Calculated properties

crystal; space group; system; theory; remark; result; measured
(11-20)-oriented rhombohedral Ba4N2HBr surface; R-3m, no. 166; 6.0 Å thin film; DFT-LDA; -; conduction band minimum below the vacuum level 1.11 eV; -
cubic InCuPtMg; F-43m, no. 216; Ni_Cu defect, 1 in every 8 substituted; r2SCAN meta-GGA; -; DOS near EF (about ±0.4 eV) 0.309 states/eV per atom; -
Ti3Ag3S8; R-3m; neutral Ag vacancy (6-fold site), 28-atom cell; r2SCAN meta-GGA; -; "mean outward displacement of first-shell atoms from the defect site 0.111 Å; maximum atomic displacement in the host lattice 0.117 Å"; -
(1 1 0)-oriented cubic IrNbTaTi surface; F-43m, no. 216; 8.9 Å thin film; BLYP; -; calculated bandgap energy 0.00 eV; -
trigonal Ni4Co5Ir; P3m1, no. 156; Pd_Ni defect (site 2 of 4), 8.33% Pd doping; DFT (PBEsol); doubtful; "DOS near EF (about ±0.4 eV) 1.188 states/eV per atom; DOS spin polarization near EF -47.48 %; net spin magnetic moment per cell 32.62 μB"; -
orthorhombic PdLaMg2; Cmcm, no. 63; -; DFT-LDA; doubtful: it includes the strain energy of another functional's geometry; enthalpy of formation -0.50 eV per atom; -
KLiCrO4; I-4; -; DFT (PBEsol); -; V/N 17.4 Å³ per atom; KLiCrO4 (Pna21): volume 15.01 Å³/atom (diffraction)
monoclinic BiCu2O4; C2/c, no. 15; Se_Bi defect, 1 in every 4 substituted; DFT (PBEsol); doubtful: it relaxed to a cell whose proportions differ from the given one's by over 8%; "DOS near EF (about ±0.4 eV) 0.431 states/eV per atom; DOS spin polarization near EF 5.98 %; net spin magnetic moment per cell 2.623 μB; maximum spin magnetic moment on a single atom 0.424 μB"; -
AlB2-type MoB2; -; Zr_Mo defect, 1 in every 18 substituted; r2SCAN meta-GGA; -; "length of lattice vector a 3.030 Å; lattice constant c 3.327 Å; average bond length at the dopant site (12 nearest neighbors) 2.441 Å; change in average atomic volume 0.940 %"; -
chalcopyrite SnZnN2; -; Se_N defect, 1 in every 16 substituted; PBEsol+D3; -; calculated gap between the highest occupied and lowest unoccupied levels 0.000 eV; -
(0 1 0)-oriented monoclinic Bi2AgSe3Cl surface; P2_1/m, no. 11; 6.1 Å thin film; MS1; -; conduction band minimum below the vacuum level 4.07 eV; -
orthorhombic Al12RhRu; Amm2, no. 38; V_Rh× defect, supercell size: 56 atoms; r2SCAN meta-GGA; -; DOS near EF (about ±0.4 eV) 0.311 states/eV per atom; -
orthorhombic LuLaO3; Pnma, no. 62; Hf_La defect, 1 in every 8 substituted; DFT (PBEsol); -; substitution energy E_sub 2.93 eV; -
4H-BaCrO3; P63/mmc; neutral Cr vacancy, 40-atom cell; HSE06 hybrid DFT; not the ground state; "DOS near EF (about ±0.4 eV) 0.105 states/eV per atom; DOS spin polarization near EF 98.15 %; net spin magnetic moment per cell 10 μB; maximum spin magnetic moment on a single atom 1.770 μB"; -
(1 0 0)-oriented double perovskite MoFeSr2O6 surface; I4/m, no. 87; 5.5 Å thin film; HSE06 hybrid DFT; -; calculated bandgap energy 1.44 eV; bulk MoFeSr2O6 (tetragonal double perovskite, I4/m): band gap 0 eV (metallic, no gap)
tetragonal ZnSr2Te2F2; P-4m2, no. 115; Co_Zn defect, 1 in every 4 substituted; HSE06 hybrid DFT; doubtful: it includes the strain energy of another functional's geometry; substitution energy E_sub 0.28 eV; -